First-principles data

1. B2 PdAl (space group Pm-3m), +1.6% biaxial strain in the (001) plane: r²SCAN DOS within ~0.2 eV of EF 0.303 states/eV per atom, mean Fermi velocity ⟨vF⟩ 10.90 10⁵ m/s
2. Zr3Pt2Ni (space group P21/m): HSE06 DOS within ~0.4 eV of EF 0.525 states/eV per atom
3. Ca3GeO (space group Imma), +0.75% uniaxial strain along [010]: HSE06 a-axis length 6.658 angstrom, b lattice parameter 9.500 angstrom, c lattice constant 6.677 angstrom, density ρ 3.285 g cm⁻³, mean nearest-neighbour (NN) spacing 2.518 angstrom, shortest bond length from Ca to its first coordination sphere 2.363 angstrom [expt.: Ca3GeO (Imma): a = 6.69, b = 9.45, c = 6.69 Å (powder X-ray diffraction, on the paper's own axes)]
4. ordered Sn0.5Ge0.5P (space group I-42d): SevenNet-l3i5 (machine-learned potential) (remark: doubtful: it relaxed to a cell whose proportions differ from the given one's by over 8%) min. optical phonon freq. at Γ (imag. as negative) -28.80 cm⁻¹
5. O10Sn3Sr4 (space group I4/mmm), +2.4% biaxial strain in the (100) plane: rigid-ion Morse (force field) strain energy Es 12.98 meV/atom, mean biaxial stress (tension positive) 5.829 GPa
6. AsS (space group Fm-3m): r²SCAN+D3(BJ) formation energy 0.21 eV per atom [expt.: As4S4 (P21/c): formation enthalpy -138.1 kJ/mol, or -0.1789 eV/atom (298 K)]
7. Ag3C6K2Rb (space group C2/m): GW (G₀W₀@HSE06) calculated bandgap energy 4.64 eV
8. AgCrPd2 (space group P4/mmm), at 4 GPa: PBEsol DOS within ~0.2 eV of EF 0.796 states/eV per atom, mean Fermi velocity ⟨vF⟩ 3.097 10⁵ m/s, spin polarisation in the vicinity of the Fermi level 74.40 %, highest spin magnetic moment among all atomic sites 3.145 Bohr magnetons, orbital part of the moment on the most strongly magnetic element 0.007 Bohr magnetons
9. Mg2HgO3 (space group C2/m): PBEsol cell volume per atom 11.2 Å3/atom
10. A15 GeV3, +2.25% shear strain between [001] and [110]: OFR2 DOS within ~0.2 eV of EF 1.451 states/eV per atom
11. Al4Co5NiTa2 (space group I4/mmm): r²SCAN cell volume per atom 12.2 Å3/atom
12. PuRh3 (space group Pm-3m), +3.6% biaxial strain in the (111) plane: r²SCAN (remark: doubtful) DOS within ~0.2 eV of EF 2.582 states/eV per atom, strain energy Es 34.01 meV/atom
13. Ga4As3Bi (space group P-43m), +3% shear strain between [001] and [110]: HSE06 (remark: doubtful: the result may have an error that comes from the set-up or the analysis) strain energy Es 4.180 meV/atom, τ_shear 1.668 GPa
14. V5AlC2 (space group Immm): PET-OMat-S (machine-learned potential) formation energy -0.38 eV per atom
15. Ni2Pt5 (space group I4/mmm), +0.5% uniaxial strain along [110]: HSE06 calculated bandgap energy 0.00 eV
16. YPd2Ge2 (space group P4/nmm): PET-OMat-S (machine-learned potential) bulk modulus K 110 GPa